First-principles data

Mn6Bi3SeS2 (C2/m)
functional: r2SCAN meta-GGA
average distance between S and its 6 nearest neighbours: 2.620 Å
average distance between Se and its 6 nearest neighbours: 2.700 Å

tetragonal ZrCu₄ZnAl₂ (P4/mmm)
functional: DFT (PBEsol)
remark: without LO-TO splitting
highest Γ-point phonon frequency: 310 cm-1

fct FePt
functional: AM05
electronic density of states near the Fermi level (within about 0.2 eV): 0.651 states/eV per atom
⟨vF⟩: 4.999 10⁵ m/s
degree of spin polarisation around EF: -36.04 %
largest single-site spin moment (m_max): 2.831 Bohr magnetons
experiment: ordered moment = 2.8 μB (for Fe, by neutron diffraction, on a bulk sample)

hexagonal NaBrF₂ (P6₃/mmc), external pressure of 12 GPa
functional: evGW0@PBEsol
calculated Eg (direct): 4.459 eV

Co2NbSi2 (I4/mmm), +2.4% biaxial strain in the (100) plane, other dimensions held
functional: DFT (PBEsol)
remark: without LO-TO splitting
highest Γ-point phonon frequency: 511 cm-1

GeSi2 (P-3m1), at 0.5 GPa
functional: LDA+SOC
calculated energy band gap: 0.4 eV

orthorhombic In₂B₃As₂Sb₃ (Imm2)
functional: r2SCAN meta-GGA
D_calc: 5.861 g/cm^3
average nearest-neighbor distance: 2.352 Å
a-axis length: 3.854 Å
unit-cell parameter b: 3.908 Å
unit-cell edge length c: 29.24 Å
mean distance d_avg of the 4 nearest atoms from the B site: 2.290 Å

hexagonal VCrIr₃Co₃ (P6̄m2)
functional: PBEsol+DMFT
largest paramagnetic-state d-shell local moment at long times: 0.558 Bohr magnetons
maximum short-time (τ = 0) d-shell moment: 2.204 Bohr magnetons
QP mass enhancement: 1.577